La1 Ni2 S4 in I4_1/a, ferromagnetic (001) sheets with alternating magnetization / PBEsol / N(E) within ~0.4 eV of EF: 0.887 states/eV per atom / maximum local spin moment: 0.190 μB
Al12 Co1 Pt3 in P4/mmm / HSE06 / calculated band gap Eg: 0.00 eV
alpha-cristobalite SiO2 in P4_12_12, strained +2.25% in shear between [001] and [100] / Vashishta (force field) / strain energy Es: 0.668 meV atom⁻¹ / shear component of the stress tensor: 0.697 GPa
C1 O2 in P4_2/mnm / r2SCAN+rVV10 / average volume per atom: 13.0 Å³/atom; vs experiment: C1 O2 (Pa-3): volume 14.82 Å³/atom (150 K, diffraction)
Hf2TiVO8 in Pmmm / r2SCAN (remark: doubtful: the run may have ended in a false, metastable or unconverged electronic or spin state) / calculated band gap Eg: 0.00 eV
Al4 C1 O4 in Cmc2_1, +1.5% strain applied along the [001] axis / r2SCAN+D4 / strain energy Es: 1.278 meV atom⁻¹ / axial stress under uniaxial loading (tensile positive): 2.514 GPa
Pb4 S3 Se2 Zn1 in I4/mmm / PET-OMAD-S (machine-learned potential) / second-order elastic constant C44: 0.83 GPa / Poisson's ratio (Voigt–Reuss–Hill average): 0.350
Hf3 Ta3 Ti2 in Immm / SG4 / average volume per atom: 18.8 Å³/atom